Computed values

Q: What does DFT (r2SCAN) give for a neutral O vacancy in Bi4MnFe3O12 (P1)?
A: The change in total cell magnetization due to one vacancy is -2 μ_B.

Q: What does r2SCAN+U give for CaV2O4 (Fddd)?
A: The mass density is 4.07 g/cm^3 and the energy relative to competing phases is 77 meV per atom.

Task: estimate the DD-r2SCANH with spin-orbit coupling result for LiAgAl2Se4 (I-4).
Answer: lowest direct band-to-band transition energy minus band gap in DD-r2SCANH 0.00 eV

Task: estimate the G0W0 with the Bethe-Salpeter equation (from r2SCAN) result for Sc2Ti3O9 (C2/m).
Answer: lowest G₀W₀-BSE excitation energy at Q = 0 2.88 eV and computed exciton binding energy E_b accounted for in the optical band gap 0.43 eV

Experimentally, CaO (Fm-3m) has a band gap of 7.09 eV (rock-salt).
Task: estimate the DD-r2SCANH result for B1 CaO.
Answer: computed E_gap 6.73 eV

Q: What does r2SCAN, against HSE06's band edges give for a Ta_{W} center in monoclinic Y2WO6?
A: The donor CTL below the CB minimum is 3.86 eV, the energy of the defect's acceptor level (E_VBM = 0) is 1.16 eV and the distance of the deepest charge transition level from the closer band edge is 1.16 eV.

Task: estimate the DFT (r2SCAN) result for Hf2SiAs2Te (P-4m2).
Answer: formation energy -0.58 eV/atom

Q: What does the study of doping limits (r2SCAN, against HSE06's band edges) give for RbVO3 (Pbcm)?
A: The n-type doping limit below the CBM is 0.19 eV.

Q: What does r2SCAN+rVV10 give for Ag2Al2SeS3 (C2)?
A: The formation energy is -0.85 eV/atom.

Q: What does r2SCAN+rVV10 give for ordered MgTe0.8S0.2 (I-4)?
A: The mass density is 3.58 g/cm^3, the energy relative to competing phases is 28 meV per atom and the crystal binding energy relative to isolated atoms is 3.34 eV/atom.

Q: What does DFT (r2SCAN) give for IrGa2 (Fm-3m)?
A: The shear modulus is 29 GPa and the tensile modulus is 82 GPa.

Q: What does PBE0 give for Ba7Cr(O2)8 (Cm) (remark: the magnetic order is undecided)?
A: The largest site-resolved magnetic moment is 2.97 μ_B, the J_s is 0.11 T and the ferromagnetic stabilization energy relative to the lowest competing magnetic order is 0.0 meV per magnetic atom.

Q: What does DFT (r2SCAN) give for HgPb26 (Fm-3m)?
A: The magnetic moment per atom is 0.00 μB/atom.

Q: What does DFT (r2SCAN) give for Li2FePd3 (Cmmm)?
A: The largest site-resolved magnetic moment is 3.48 μ_B, the J_s is 0.58 T, the absolute value of the spin polarization at E_F is 42 % and the ferromagnetic stabilization energy relative to the lowest competing magnetic order is 23 meV per magnetic atom.

Task: estimate the DFT (r2SCAN) result for a P_{i} center in Hf4TaN4 (I4/m).
Answer: binding energy of a single interstitial P atom -0.56 eV, ΔV_rel(P_i) 13.5 Å^3 and difference in total cell magnetic moment (with minus without one interstitial P atom) 0.00 μ_B

As measured, LaCoO3 (Pm-3m) has a volume of 11.15 Å³/atom (diffraction).
Task: estimate the DFT (r2SCAN) result for LaCoO3 (Pnma).
Answer: volume 11.0 Å3/atom